Simulation summary

Experimentally, CuI (F-43m) has a band gap of 3.1 eV (zincblende). gamma-CuI in F-43m was studied in HSE06, corrected for spin-orbit coupling, where its theoretical least direct gap equals 2.38 eV.
As measured, Dy2O3 (Ia-3) has a band gap of 5.0 eV. Within HSE06+D3, cubic dysprosium oxide (remark: 4f levels left out) is found to have a theoretical least direct gap of 5.62 eV.
In experiments on K2Ti6O13 (C2/m), the volume is 12.73 Å³/atom (diffraction). Within vdW-DF2, jeppeite (K2Ti6O13) in C2/m is found to have a volume of 13.5 Å³ per atom.
Within r2SCAN0, K3SmAs2S8 in C2/c, No. 15 is found to have a formation energy of -1.15 eV per atom.
cubic pyrochlore Cd2Re2O7 was studied in r2SCAN (remark: in its own antiferromagnetic order), where its magnetic moment equals 0.00 μB per atom.
In experiments on ZnO (P63mc), the highest zone-centre phonon is 552 cm⁻¹ (the silent B1 mode, at 10 K, by inelastic neutron scattering, on a single crystal). Within rVV10, zincite (zinc oxide) (remark: without LO-TO splitting) is found to have a highest zone-center phonon of 512 cm⁻¹.
CsDyCdSe3 in Cmcm, No. 63 was studied in vdW-DF-cx, where its formation energy equals -1.39 eV per atom.
Experiment gives Zn2PN3 (Cmc21) a band gap of 3.8 eV (powder, 295 K, diffuse reflectance). Within HISS, Zn2PN3 in Cmc21 (on the r2SCAN structure) is found to have a theoretical band gap of 5.08 eV.